First-principles data

According to GLLB-SC, tetragonal BaTiO3 (-1% [001] uniaxial strain) has a calculated band gap of 3.8 eV. In the lab, unstrained BaTiO3 (tetragonal, P4mm) shows a band gap of 3.3 eV.

According to HSE06@PBE, GeBiSb3Te7 (P3m1) (remark: doubtful: the step to a band edge, which was taken from another method's bands, may not hold here) has a calculated band gap of 0.3 eV.

According to r2SCAN, Ta3VO10 (Amm2) (+4.5% shear strain between [001] and [100]) has a calculated band gap of 2.3 eV.

At the B3LYP level, orthorhombic PbF2 (#19) shows a calculated band gap of 5.9 eV. As measured, PbF2 (Fm-3m) has a band gap of 5.84 eV (298 K, reflectance).

At the LDA level, cotunnite-type CdF2 (with the lattice vectors of CaF2) shows a calculated band gap of 2.4 eV. As measured, unstrained CdF2 (cubic fluorite, Fm-3m) has a band gap of 8.0 eV.

According to PBEsol, tetragonal PrFe2Ge2 (#139) has a calculated band gap of 0.0 eV.

According to WC, rhombohedral HgSnAsBi (#160) (at 4 GPa) has a calculated band gap of 0.0 eV.

At the GFN1-xTB (tight binding) level, orthorhombic Cu5Cl3Br2 (#71) shows a calculated band gap of 1.2 eV.